Calculated properties

Co4IrTi (#216), ε = +2.4% along [001], all other strain components zero
functional: r²SCAN
remark: doubtful
calculated VBM–CBM gap: 0.00 eV

Cd3Se3TeZn (#160)
functional: HSE
volumetric mass density: 5.506 g/cm^3
mean nearest-neighbor separation: 2.581 Å
a-axis lattice constant: 8.663 Å
cell parameter along the c axis: 10.68 Å
mean bond length between the Zn site and its 4 nearest neighbours: 2.540 Å

GaGe2Ru3 (#191)
functional: GGA-PBEsol
volumetric mass density: 8.759 g/cm^3
mean nearest-neighbor separation: 2.536 Å
a-axis lattice constant: 5.365 Å
cell parameter along the c axis: 3.942 Å
mean bond length between the Ru site and its 10 nearest neighbours: 2.612 Å

C2NbTa3 (#12)
functional: r²SCAN
density of states within about 0.4 eV of the Fermi energy: 0.276 states/eV per atom

CoFe2Ni5 (#47), uniaxial [001] strain of -1.2%
functional: MEAM (force field)
E_strain: 0.953 meV/atom
uniaxial normal stress (compression negative): -2.245 GPa

CoNi5Si3 (#119)
functional: HSE
formation energy: -0.33 eV atom⁻¹

SeO3 (Cmcm), at 1 GPa
functional: r²SCAN
remark: doubtful
direction-averaged hole mass mh (harmonic mean): 3.229 m_0

Sr2CoB2O6 (C2/m)
functional: PBEsol+DMFT
highest long-lived on-site d-electron moment in the paramagnetic (PM) phase: 2.869 Bohr magnetons
highest instantaneous on-site magnetic moment of the d electrons: 2.893 Bohr magnetons

Zr2Ti5C3N4 (R3m), +2.4% biaxial strain in the (0001) plane
functional: TASK
density of states within about 0.4 eV of the Fermi energy: 0.305 states/eV per atom

Ge2LaMo2O16Y3 (#5)
functional: MACE-MPA-0 (machine-learned potential)
average volume per atom: 12.8 Å3/atom

CuPdPtRu (#216)
functional: r²SCAN
magnetic moment: 0.77 Bohr magnetons per atom

PdSeTe3W (#156)
functional: GGA-PBEsol
formation energy: -0.05 eV atom⁻¹

CuLaMnP2 (#22)
functional: MACE-MPA-0 (machine-learned potential)
average volume per atom: 16.7 Å3/atom

Ge3Si (#11), ε_biax = +1% in the (001) plane
functional: r²SCAN
E_strain: 2.394 meV/atom
mean in-plane stress σ∥ (positive = tensile): 1.858 GPa

C4H12Br6O4Ta2 (#2), ε_biax = -1.5% in the (001) plane
functional: r²SCAN+D3(BJ)
average volume per atom: 14.3 Å3/atom
expt.: unstrained C4H12Br6O4Ta2 (P-1): volume = 14.38 Å³/atom (100 K, diffraction)

BaSr2MgBi2O (I4mm)
functional: LDA
density of states within about 0.2 eV of the Fermi energy: 0.067 states/eV per atom

Na2CaHfTe4 (P2/m), +2% biaxial strain in the (010) plane, other dimensions held
functional: HSE
calculated VBM–CBM gap: 0.90 eV

luzonite (AsCu3S4), pressurized to 6 GPa
functional: r²SCAN
50th-percentile optical transition energy: 2.728 eV

ZnO (P3m1), +3.6% biaxial strain in the (0001) plane
functional: TASK
direction-averaged hole mass mh (harmonic mean): 0.878 m_0
expt.: unstrained ZnO (wurtzite, P63mc): hole mass = 0.59 m_e (single value)

B7N5P2 (#160), (11-20)-plane biaxial strain: +1.5%, cell clamped out of plane
functional: BEEF-vdW
calculated VBM–CBM gap: 0.00 eV

D022 Al3Ta
functional: r²SCAN
lowest ω_opt(Γ) (< 0 if imaginary): 164.3 1/cm

layered perovskite MoO4Sr2 (#139)
functional: SCAN
density of states within about 0.2 eV of the Fermi energy: 0.334 states/eV per atom

HfFe6Ge4Si2 (P6/mmm)
functional: GGA-PBEsol
remark: doubtful
a-axis lattice constant: 4.920 Å
cell parameter along the c axis: 7.872 Å
volumetric mass density: 8.656 g/cm^3
mean nearest-neighbor separation: 2.437 Å

ZrTaCoNi3 (R3m)
functional: EAM (force field)
average volume per atom: 13.1 Å3/atom

AsSbSc2 (#166), ε_biax = -0.75% in the (10-10) plane
functional: mBEEF
density of states within about 0.2 eV of the Fermi energy: 0.153 states/eV per atom
mean carrier speed at the Fermi energy: 6.730 10⁵ m/s

Li2Ta2Se3S (P3m1)
functional: r²SCAN
ΘD (elastic): 340.5 K

F4H2Zn (#12)
functional: rev-vdW-DF2
average volume per atom: 9.4 Å3/atom

AlB3N4 (Cm)
functional: rev-vdW-DF2
direction-averaged hole mass mh (harmonic mean): 1.557 m_0
isotropic shear modulus μ (Hill approximation): 82.48 GPa
Hill-averaged Young's modulus: 217.0 GPa
Poisson's ratio (Voigt–Reuss–Hill average): 0.316
longitudinal acoustic velocity (polycrystalline average): 10.45 km s⁻¹

MoWFe2As4 (Pm)
functional: HISS
calculated VBM–CBM gap: 0.00 eV

O3SrZr (#62), ε_biax = +1% in the (100) plane
functional: PET-OMat-S (machine-learned potential)
average volume per atom: 14.3 Å3/atom
expt.: unstrained O3SrZr (Pnma): volume = 13.79 Å³/atom (diffraction)

S2Se2Te2W3 (#156)
functional: HSE06+D3(BJ)
calculated smallest direct gap: 0.599 eV

Au7Ni2 (#162)
functional: LDA
remark: doubtful: the average over energy may be far from the value at the Fermi level itself, and can even change the other way
density of states within about 0.2 eV of the Fermi energy: 0.613 states/eV per atom